Simulation summary

| Crystal | Symmetry | Theory | Result | expt. |
|---|---|---|---|---|
| intermetallic Pt3Ag2Cu | P-3m1 | OFR2 | volume 15 Å3/atom | - |
| Ba3Sc2Cu2O5S2 | I4/mmm | evGW@r2SCAN | calculated electronic band gap 3.2 eV | band gap 3.24 eV (powder, diffuse reflectance) |